At the AM05 level, a N dopant on a C site in rock-salt titanium carbide in Fm$\bar{3}$m, cubic (on 1 of 16 sublattice sites) shows a density of states within about 0.4 eV of the Fermi energy of 0.172 states/eV per atom. At the DFT (PBEsol) level, CrB-type calcium monosilicide shows a formation enthalpy of -0.6 eV per atom. Experiment gives CaSi (Cmcm) a formation enthalpy of -99.21 kJ/mol (powder, 298 K, Knudsen effusion mass spectrometry and microbalance). At the DFT (PBE) level, a neutral missing N atom in NbW$_{2}$CN$_{2}$ in P$\bar{6}$m2, hexagonal (24-atom supercell, elemental reference states) (remark: doubtful: it includes the strain energy of another functional's geometry) shows a formation energy E$_{f}$ of 3.3 eV. At the DFT (PBE) level, Ba3In2Sb4 in C2/m shows a crystal density of 5.521 g cm⁻³, a mean distance to the closest neighbouring atom of 3.166 angstrom, a unit cell dimension a of 17.82 angstrom, a lattice parameter b of 4.860 angstrom, a unit-cell parameter c of 8.274 angstrom and a conventional unit cell angle β of 108.6 deg. According to DFT (PBE), a (11$\bar{2}$0) slab of Cd$_{2}$Zn$_{3}$S$_{3}$Se$_{2}$ in R3m, rhombohedral (5.9-Å-thick slab) has a conduction band minimum below the vacuum level of 3.7 eV. According to DFT (PBEsol), YSc2InN4 in I-4m2 has a frequency of the lowest Γ-point optical mode (negative values denote imaginary frequencies) of 138.8 cm⁻¹. According to HSE06@PBE, a Br dopant on a Cl site in beryllium chloride in C2/c, monoclinic (on 1 of 20 sublattice sites) has a theoretical maximum gap around the Fermi energy of 7.493 eV and a theoretical HOMO-LUMO energy gap ΔE$_{HL}$ of 7.493 eV. At the SevenNet-0 (machine-learned potential) level, a Se dopant on a N site (site 7 of 8) in GeSi$_{5}$N$_{8}$ in Pm, monoclinic (on 1 of 16 sublattice sites) shows a substitutional energy of 4.5 eV.